Calculated properties

InAl3N4 (space group Pm), +2% biaxial strain in the (001) plane; DFT (r2SCAN); average volume per atom: 11.9 Å^3/atom
monoclinic Ti3Ni2AgAl15 (space group Cm); SevenNet-0 (machine-learned potential); ΔHf: -0.21 eV/atom
monoclinic C20H12F2N4O4 (space group C2/c); rVV10 (remark: doubtful); electron effective mass m*: 7.44 m_0
AlB2-type CrB2, +3% (0001) biaxial strain, out-of-plane dimension fixed; DFT-PBEsol; mean density of states in a window of roughly ±0.2 eV centred on EF: 0.976 states/eV per atom; avg. Fermi velocity vF: 2.387 10⁵ m/s; degree of spin polarisation around EF: 60.83 %; largest on-site spin moment: 0.710 μ_B; magnetocrystalline anisotropy per atom (positive favours an easy axis over an easy plane): 0.031 meV/atom; magneto-crystalline anisotropy energy (MAE) per volume (positive values favour an easy axis): 0.625 MJ/m³ [experiment: CrB2 (P6/mmm): ordered moment = 0.5 μB (for Cr, in a cycloidal order, by neutron scattering, on a very thin sample)]
tetragonal Pd5Mn2Sb (space group I4/mmm); PET-OMat-S (machine-learned potential) (remark: not the ground state; without LO-TO splitting); top zone-centre optical mode: 234 1/cm
orthorhombic LuSe5 (space group Cmcm), with the lattice vectors of ScSe5; optB88-vdW; mean density of states in a window of roughly ±0.4 eV centred on EF: 0.376 states/eV per atom
trigonal RbLiHfF6 (space group P312); DFT-PBEsol; wavenumber of the lowest-lying optical phonon at the Brillouin zone centre (negative if imaginary): 62.91 1/cm; average high-frequency dielectric constant: 1.996; n∞ (orientational average): 1.413; Δn (ne − no): -0.017
monoclinic NpSi (space group P21/m); DFT (LDA); magnetic moment: 0.00 μ_B/atom
BeCd2SSe2 (space group Cm); DFT-PBEsol; shear sound speed (polycrystalline): 2.142 km/s; Debye temperature from elastic constants: 252.6 K
tetragonal TaMoN (space group P4/nmm); DFT (r2SCAN); calculated VBM–CBM gap: 0.00 eV
cubic Rb2LiRhF6 (space group Fm-3m); PBEsol+DMFT; largest persistent d-electron local moment in the paramagnet: 0.015 μ_B; largest instantaneous d-shell moment m_inst: 0.790 μ_B
tetragonal MnAg3 (space group P4/mmm); PET-OMat-S (machine-learned potential); ΔHf: 0.16 eV/atom